First-principles data

compound  symmetry  system  method  remark  result  observed
alpha-W  -  -  PBEsol  -  density 19.39 g/cm³; mean distance to the nearest neighbour 2.735 Å; lattice constant a 3.158 Å; mean distance from the W site to its 8 nearest neighbours 2.735 Å  density 19.3 g/cm³ (cubic), a = 3.16 Å (bcc, pyrolytic deposit)
SiSe2  P3221, #154  -  PBEsol  -  density 4.160 g/cm³; mean distance to the nearest neighbour 2.305 Å; lattice constant a 5.977 Å; lattice constant c 7.200 Å; mean distance from the Se site to its 2 nearest neighbours 2.307 Å  SiSe2 (phase not stated): density 3.665 g/cm³
B2 CoGa  Pm-3m  +1% biaxial strain in the (110) plane  PBE  -  density 8.825 g/cm³; mean distance to the nearest neighbour 2.491 Å; shortest distance from Ga to its first shell of neighbours 2.491 Å; longest distance from Ga to its first shell of neighbours 2.520 Å; strain normal to the (110) plane -0.793 %  -
ScGa2AlN4  P3m1, #156  -  PBEsol  -  density 4.687 g/cm³; mean distance to the nearest neighbour 1.947 Å; lattice constant a 3.232 Å; lattice constant c 10.47 Å; mean distance from the Sc site to its 4 nearest neighbours 2.043 Å  -
CaTaB4C4  P4/m  -  PBEsol  -  density 5.792 g/cm³; mean distance to the nearest neighbour 1.716 Å; lattice constant a 5.288 Å; lattice constant c 3.203 Å; mean distance from the Ta site to its 16 nearest neighbours 2.555 Å  -
Sc2GaN3  C2/m, #12  -  LDA  -  density 5.372 g/cm³; mean distance to the nearest neighbour 2.143 Å; lattice constant a 10.24 Å; lattice constant b 3.093 Å; lattice constant c 8.746 Å; β of the conventional cell 115.8 °  -
Ge2HfN4  Pm  -  PBEsol  -  density 6.623 g/cm³; mean distance to the nearest neighbour 1.874 Å; lattice constant a 8.087 Å; lattice constant b 3.192 Å; lattice constant c 8.174 Å; β of the conventional cell 115.5 °  -
Hg2BiCl  R3m, #160  -  PBE  -  density 7.007 g/cm³; mean distance to the nearest neighbour 2.889 Å; lattice constant a 4.969 Å; lattice constant c 21.47 Å; mean distance from the Bi site to its 4 nearest neighbours 2.862 Å  -
PdAs2  Pa-3, #205  -  PBE  -  density 7.584 g/cm³; mean distance to the nearest neighbour 2.484 Å; lattice constant a 6.077 Å; mean distance from the Pd site to its 6 nearest neighbours 2.536 Å  density 7.9 g/cm³, a = 5.98 Å (pyrite)
rhombohedral BiFeO3  -  -  PBE  not the ground state  density 8.360 g/cm³; mean distance to the nearest neighbour 2.060 Å; lattice constant a 5.570 Å; lattice constant c 13.88 Å; shortest distance from Bi to another atom 2.360 Å  density 8.37 g/cm³, a = 5.58, c = 13.9 Å (rhombohedral R3c perovskite, 298 K, hexagonal axes)
Si2CO2  I-4m2, #119  -  PBE+D3(BJ)  -  density 3.097 g/cm³; mean distance to the nearest neighbour 1.718 Å; lattice constant a 2.944 Å; lattice constant c 12.39 Å; mean distance from the Si site to its 4 nearest neighbours 1.762 Å  -
TiSi3O8  P3m1, #156  -  PBEsol  -  density 1.924 g/cm³; mean distance to the nearest neighbour 1.628 Å; lattice constant a 5.377 Å; lattice constant c 8.968 Å; mean distance from the Ti site to its 4 nearest neighbours 1.778 Å  -
ordered Sn0.25Si0.75  R-3m, #166  -  r²SCAN  -  density 3.397 g/cm³; mean distance to the nearest neighbour 2.532 Å; lattice constant a 4.907 Å; lattice constant c 14.28 Å; mean distance from the Sn site to its 6 nearest neighbours 2.769 Å  -
ordered PtSn0.5Si0.5  Pmc21, #26  -  PBEsol  -  density 12.82 g/cm³; mean distance to the nearest neighbour 2.433 Å; lattice constant a 3.764 Å; lattice constant b 6.360 Å; lattice constant c 5.811 Å; mean distance from the Sn site to its 8 nearest neighbours 2.828 Å  -
TiTaRu2  P4/mmm, #123  -  PBEsol  -  density 12.11 g/cm³; mean distance to the nearest neighbour 2.660 Å; lattice constant a 3.068 Å; lattice constant c 6.280 Å; mean distance from the Ta site to its 14 nearest neighbours 2.876 Å  -
B2 TiRu  -  -  PBE  -  density 8.471 g/cm³; mean distance to the nearest neighbour 2.667 Å; lattice constant a 3.079 Å; mean distance from the Ru site to its 8 nearest neighbours 2.667 Å  a = 3.06 Å
Mn4InAlB4  Cmmm  -  r²SCAN  -  density 6.362 g/cm³; mean distance to the nearest neighbour 2.063 Å; lattice constant a 2.999 Å; lattice constant b 11.60 Å; lattice constant c 6.077 Å; mean distance from the Mn site to its 6 nearest neighbours 2.233 Å  -
HfVS4  Pc  -  PBE  -  density 5.242 g/cm³; mean distance to the nearest neighbour 2.413 Å; lattice constant a 6.013 Å; lattice constant b 6.086 Å; lattice constant c 6.290 Å; β of the conventional cell 100.1 °  -
PbZnO2  P21/m, #11  -  rVV10  -  density 7.344 g/cm³; mean distance to the nearest neighbour 2.055 Å; lattice constant a 5.340 Å; lattice constant b 3.677 Å; lattice constant c 7.095 Å; β of the conventional cell 98.57 °  -
CuFeOS  P3m1, #156  -  PBE  not the ground state  density 4.731 g/cm³; mean distance to the nearest neighbour 2.082 Å; lattice constant a 3.425 Å; lattice constant c 5.787 Å; mean distance from the S site to its 4 nearest neighbours 2.238 Å  -
AgInSe2  I41/amd  -  r²SCAN  -  density 6.985 g/cm³; mean distance to the nearest neighbour 2.759 Å; lattice constant a 5.616 Å; lattice constant c 11.47 Å; shortest distance from Ag to another atom 2.811 Å  AgInSe2 (chalcopyrite, I-42d): density 5.81 g/cm³ (X-ray)
ordered Ge0.5Sn0.5O2  F-43m, #216  -  PBEsol  -  density 2.844 g/cm³; lattice constant a 8.417 Å; mean distance from the Sn site to its 4 nearest neighbours 1.904 Å  -
Mg2FeRhNi4C2  I4/mmm  -  PBEsol  -  density 7.020 g/cm³; mean distance to the nearest neighbour 2.045 Å; lattice constant a 5.360 Å; lattice constant c 7.676 Å; mean distance from the Fe site to its 2 nearest neighbours 1.832 Å  -
ordered Hf0.5Ti0.5O2  Cmmm, #65  -  PBEsol  -  density 7.087 g/cm³; mean distance to the nearest neighbour 1.982 Å; lattice constant a 6.616 Å; lattice constant b 6.665 Å; lattice constant c 3.086 Å; shortest distance from Ti to another atom 1.956 Å  Hf0.5Ti0.5O2 (Pbcn): density 7.21 g/cm³
ordered HgS0.6Te0.4  I4/mmm, #139  -  LDA  -  density 9.820 g/cm³; mean distance to the nearest neighbour 2.666 Å; lattice constant a 4.048 Å; lattice constant c 27.95 Å; mean distance from the Hg site to its 6 nearest neighbours 2.840 Å  -
CsCdClI2  Pmmm, #47  -  PBE  -  density 4.520 g/cm³; mean distance to the nearest neighbour 3.090 Å; lattice constant a 4.493 Å; lattice constant b 5.292 Å; lattice constant c 8.259 Å; mean distance from the Cd site to its 2 nearest neighbours 2.646 Å  -
HgCr2S4  Fd-3m, #227  -3% uniaxial strain along [001]  PBEsol  -  density 5.511 g/cm³; mean distance to the nearest neighbour 2.385 Å; shortest distance from Cr to its first shell of neighbours 2.367 Å; longest distance from Cr to its first shell of neighbours 2.386 Å; mean transverse strain 1.176 %  unstrained HgCr2S4 (spinel, Fd-3m): density 5.32 g/cm³
Au3Ag2In2Si3  Pm, #6  -  r²SCAN  -  density 9.692 g/cm³; mean distance to the nearest neighbour 2.622 Å; lattice constant a 5.650 Å; lattice constant b 3.320 Å; lattice constant c 10.59 Å; β of the conventional cell 105.0 °  -
ordered In0.5Al0.5P  P3m1, #156  -  PBEsol  -  density 3.707 g/cm³; mean distance to the nearest neighbour 2.421 Å; lattice constant a 4.000 Å; lattice constant c 19.76 Å; mean distance from the P site to its 4 nearest neighbours 2.458 Å  -
Cs3HBr2  P-6m2, #187  -  PBE  -  density 3.416 g/cm³; mean distance to the nearest neighbour 3.540 Å; lattice constant a 4.875 Å; lattice constant c 13.21 Å; mean distance from the H site to its 6 nearest neighbours 3.431 Å  -
NbTaO4  I-4m2  -  PBE  -  density 7.783 g/cm³; mean distance to the nearest neighbour 2.019 Å; lattice constant a 4.036 Å; lattice constant c 8.849 Å; mean distance from the Ta site to its 6 nearest neighbours 2.061 Å  -
Ga4AsN3  Cm  -  r²SCAN  -  density 5.903 g/cm³; mean distance to the nearest neighbour 2.027 Å; lattice constant a 12.59 Å; lattice constant b 3.382 Å; lattice constant c 5.891 Å; β of the conventional cell 117.4 °  -